Simulation summary

We ran PBE on Ag2CoIn3Sn2 in Pm and found that its mean density of states in a window of roughly ±0.2 eV centred on EF is 0.550 states/eV per atom.

When CaCu5-type LaCo5 is calculated with rVV10, the mean density of states in a window of roughly ±0.2 eV centred on EF is 1.615 states/eV per atom, the spin polarization near EF is -77.68 % and the largest local spin magnetic moment μ_spin is 1.437 μ_B. As measured, it has an ordered moment of 1.6 μB (for Co, 293 K, time-of-flight neutron powder diffraction).

When a freestanding sheet of TaSe2 (+1% biaxial strain in its plane) is calculated with PBE+SOC, the mean density of states in a window of roughly ±0.2 eV centred on EF is 0.729 states/eV per atom.

When FeTaS4 in P-6m2 is calculated with LDA, the mean density of states in a window of roughly ±0.2 eV centred on EF is 0.672 states/eV per atom, the spin polarization near EF is -14.44 % and the largest local spin magnetic moment μ_spin is 1.350 μ_B.

We ran LDA on In2Fe2CSe in #99 (-1.6% biaxial strain in the (001) plane) and found that its mean density of states in a window of roughly ±0.2 eV centred on EF is 0.524 states/eV per atom.

When FeB-type HfSi (+2.4% biaxial strain in the (100) plane) is calculated with RPBE, the mean density of states in a window of roughly ±0.2 eV centred on EF is 0.228 states/eV per atom.

We ran PBEsol on MgZnSeTe in R3m and found that its mean density of states in a window of roughly ±0.2 eV centred on EF is 0.183 states/eV per atom and its avg. Fermi velocity vF is 4.555 10⁵ m/s.

When SrLiMnAs2 in #119 is calculated with r²SCAN, the mean density of states in a window of roughly ±0.2 eV centred on EF is 0.175 states/eV per atom, the spin polarization near EF is 93.20 % and the largest local spin magnetic moment μ_spin is 3.899 μ_B.